Calculations on calcium dicarbide-II [C2/c, No. 15] with PBEsol yield an average volume per atom of 15.6 Å³ per atom. Measurements on CaC2 (P-1) find a volume of 16.32 Å³/atom (diffraction).
With MACE-MPA-0 (machine-learned potential), we obtain for Ge2Sc3BiSe4Te4 [Pmm2, No. 25] an average volume per atom of 28.1 Å³ per atom.
Calculations on ordered Ga0.5In1.5O3 [Cm, No. 8] with PBE yield an average volume per atom of 13.7 Å³ per atom.
Calculations on Zr4CN3 [P2/m, No. 10] with r2SCAN yield an average volume per atom of 12.3 Å³ per atom.
With PET-OMat-S (machine-learned potential), we obtain for In2CS [R3m, No. 160] an average volume per atom of 21.5 Å³ per atom.
Calculations on Cr [Im-3m] with PET-MAD-S 1.6 (machine-learned potential) yield an average volume per atom of 11.4 Å³ per atom. Experimentally, it has a volume of 11.99 Å³/atom (diffraction).
Calculations on TiRbPBr2 [P-6m2, No. 187] with PBEsol yield an average volume per atom of 28.9 Å³ per atom.
With PET-MAD-S 1.6 (machine-learned potential), we obtain for Ga6NP2As3 [Cm] an average volume per atom of 19.8 Å³ per atom.